Simulation summary

Cd4As2Br3 in Pa-3, on the r2SCAN+rVV10 structure | PBE0 | calculated band gap 2.52 eV
ilmenite magnesium titanate | r²SCAN+rVV10 | highest phonon at Γ with LO-TO splitting 820 cm⁻¹
corundum-type Ta2Mg4O9 | r²SCAN+rVV10 | static dielectric constant 11.7; vs experiment: static permittivity = 11.5 (ceramic, microwave frequency)
ilmenite nickel titanate | DFT (PBEsol) | formation energy -2.14 eV/atom; vs experiment: formation enthalpy = -1202 kJ/mol (298 K, Kubaschewski's thermochemical tables)
åkermanite (dicalcium magnesium disilicate) | revPBE+D3 | volume 12.8 Å³/atom; vs experiment: volume = 12.82 Å³/atom (348 K, diffraction)
orthorhombic antimony selenoiodide in Pnma | r²SCAN+rVV10 | lattice constant a 8.835 Å | lattice constant b 4.141 Å | lattice constant c 10.497 Å; vs experiment: a = 8.708, b = 4.131, c = 10.422 Å (on the paper's own axes)
orthorhombic cesium lithium sulfate in Pnma | revPBE+D3 | calculated band gap 5.52 eV
corundum-type vanadium sesquioxide | HSE06 hybrid DFT | isotropic shear modulus 97.6 GPa | isotropic Young's modulus 256 GPa | isotropic Poisson's ratio 0.312 | elastic constant C11 356 GPa | elastic constant C12 156 GPa | elastic constant C13 166 GPa; vs experiment: shear modulus = 80.18 GPa (α-Al2O3 type (trigonal), single crystal, 273 K, Hill average, ultrasonic pulse), Poisson's ratio = 0.294 (α-Al2O3 type (trigonal), single crystal, 298 K, Hill average, ultrasonic pulse), C11 = 265 GPa (high-temperature metallic phase, 298 K), C12 = 71.5 GPa (high-temperature metallic phase, 298 K), C13 = 150 GPa (high-temperature metallic phase, 273 K)
monoclinic CsSbS2 in P21/c | r²SCANh | calculated least direct gap 2.83 eV
tetragonal InNaTe2 in I4/mcm | HSE06 hybrid DFT | formation energy -0.71 eV/atom
zircon (ZrSiO4) | r²SCANh | calculated least direct gap 6.47 eV
tetragonal CuAg3S2 in I41/amd | optB86b-vdW | formation energy -0.06 eV/atom
monoclinic chromium(II) sulfide | PBE0 (remark: in its own antiferromagnetic order) | net magnetic moment 0.00 μB/atom
ferroelectric lithium niobate in R3c | HSE06+D3 | calculated least direct gap 5.25 eV; vs experiment: smallest direct gap = 3.9 eV (single crystal, 298 K, direct transition)
orthorhombic Cu3BiS3 in P212121 | PBE+D3 (remark: it relaxed far from the starting structure; the highest polar mode's) | TO phonon at Γ 355 cm⁻¹
karrooite (MgTi2O5) in Cmcm, on the r2SCAN structure | LC-ωPBE | calculated band gap 9.88 eV; vs experiment: band gap = 3.6 eV (298 K)
delafossite silver indium oxide in R-3m | BEEF-vdW | lattice constant a 3.352 Å | lattice constant c 19.266 Å; vs experiment: a = 3.277, c = 18.887 Å (3-layer polytype, powder XRD)
rock salt calcium selenide in Fm-3m | rVV10 (remark: without LO-TO splitting) | highest zone-center phonon frequency 175 cm-1; vs experiment: highest zone-centre phonon = 168 cm⁻¹ (single crystal, infrared reflection)
dioptase (CuSiO3·H2O) | DFT (PBE) | isotropic shear modulus 38.8 GPa | isotropic Young's modulus 101 GPa | isotropic Poisson's ratio 0.307 | elastic constant C11 141 GPa | elastic constant C12 64.7 GPa | elastic constant C13 56.1 GPa
orthorhombic strontium hydroxide in Pnma | r²SCANh | volume 11.6 Å³/atom
orthorhombic CdCu2SiS4 in Pmn21 | PBE0 | lattice constant a 7.637 Å | lattice constant b 6.504 Å | lattice constant c 6.265 Å; vs experiment: a = 7.6, b = 6.48, c = 6.25 Å (diffraction, on the paper's own axes)
monoclinic europium phosphate in P21/c | DFT (PBEsol) | formation energy -2.81 eV/atom; vs experiment: formation enthalpy = -1870 kJ/mol (powder, 298 K, oxide melt solution calorimetry)
AlB2-type uranium diboride | rVV10 | lattice constant a 3.117 Å | lattice constant c 4.047 Å; vs experiment: a = 3.129, c = 3.989 Å (hexagonal, B-rich)
1:2 ordered perovskite barium magnesium tantalate, structure relaxed at the r²SCAN level | r²SCAN0 | calculated least direct gap 6.15 eV